DFT results

Calculations on tetragonal CeAu5Cd intermetallic [I-4m2] with r2SCAN yield a theoretical band gap of 0.00 eV.
With HSE06, we obtain for monoclinic Hg8Cd7PdO16 (mercury cadmium palladium oxide) [C2/m] a theoretical band gap of 1.35 eV.
With HSE06, we obtain for AgScTe2 [P-421m] a theoretical band gap of 1.00 eV.
With r2SCAN, we obtain for CaNiAl4 [Pmma] a theoretical band gap of 0.00 eV.
With r²SCANh, we obtain for triclinic ordered AgIn0.125Al0.875O2 [P1] a theoretical band gap of 1.87 eV.
With HSE06+D3, we obtain for Mg2CdTe3 [Cc] a theoretical band gap of 2.87 eV.
Calculations on monoclinic Ti3N2 (titanium nitride) [C2/m] with r2SCAN yield a theoretical band gap of 0.00 eV.
Calculations on tetragonal CdBe4Te5 (cadmium beryllium telluride) [I-4] with DD-r²SCANH with spin-orbit coupling yield a theoretical band gap of 2.88 eV.
Calculations on rhombohedral ordered Ga0.5Al0.5Sb [R3m] with TASK yield a theoretical band gap of 1.06 eV.
Calculations on monoclinic S2Si [P2_1/c] with HSE06 yield a theoretical band gap of 3.97 eV.
Calculations on stannite Cu2CdSiTe4 [I-42m] with DD-r²SCANH with spin-orbit coupling yield a theoretical band gap of 1.04 eV.
Calculations on rhombohedral La7LuAg8O16 (lanthanum lutetium silver oxide) [R-3m] with B3LYP yield a theoretical band gap of 4.42 eV.
With DD-RSH-CAM with spin-orbit coupling, we obtain for monoclinic ScGaO3 (scandium gallium oxide) [C2/m] a theoretical band gap of 6.80 eV.
Calculations on triclinic NaO8Sb5 [P-1] with HSE06 yield a theoretical band gap of 3.69 eV.
Experiment gives Lu3Ga5O12 (Ia-3d) an optical gap of 5.53 eV (295 K, absorption onset). Calculations on Lu3Ga5O12 [Ia-3d] with r2SCAN yield a theoretical band gap of 4.05 eV.
Experiment gives O9Te2V2 (Fdd2) a band gap of 2.0 eV (single crystal, absorption edge). Calculations on orthorhombic O9Te2V2 [Fdd2] with HSE06 yield a theoretical band gap of 3.50 eV.
Calculations on BaZnGaF7 [P21/c] with HSE06 yield a theoretical band gap of 7.41 eV.
When ZnV2O6 (C2/m) is measured, the band gap is 2.09 eV (powder, diffuse reflectance). With HSE06, we obtain for ZnV2O6 [Pbcn] a theoretical band gap of 3.51 eV.
Calculations on orthorhombic Ag2SSe2Sn [Cmc2_1] with HSE06 yield a theoretical band gap of 0.82 eV.
Calculations on triclinic FeLi4NbO12W2 [P1] with r2SCAN yield a theoretical band gap of 2.03 eV.
Calculations on orthorhombic Ga16La16O47S [Imm2] with HSE06 yield a theoretical band gap of 4.67 eV.
With r2SCAN, we obtain for Hf4FeN2 [Cmcm] a theoretical band gap of 0.00 eV.
Calculations on α-O6P2Zn [C2/c] with an optimally tuned hybrid with spin-orbit coupling yield a theoretical band gap of 9.18 eV.
With HSE06, we obtain for 3R-MoS2 [R3m] a theoretical band gap of 1.43 eV.
With HSE06, we obtain for tetragonal As3O2S3 [I4/mmm] a theoretical band gap of 0.19 eV.
Calculations on monoclinic Mn3As2 (manganese arsenide) [C2/m] with r2SCAN yield a theoretical band gap of 0.00 eV.
Calculations on Sr24VW7O48 [P-1] with r²SCANh yield a theoretical band gap of 0.83 eV.
Calculations on Ca24Ru5WO36 [P-1] with r2SCAN yield a theoretical band gap of 0.00 eV.
With DD-r²SCANH with spin-orbit coupling, we obtain for AuSeO3 [P-1] a theoretical band gap of 2.74 eV.
With HSE06, we obtain for rhombohedral B4Ga3NdO12 [R32] (remark: 4f levels left out) a theoretical band gap of 6.61 eV.
With r²SCANh, we obtain for Bi23ScGe2O40 [P1] a theoretical band gap of 3.71 eV.
Calculations on Ca3Al8RhO16 [Cm] with PBE0 yield a theoretical band gap of 4.25 eV.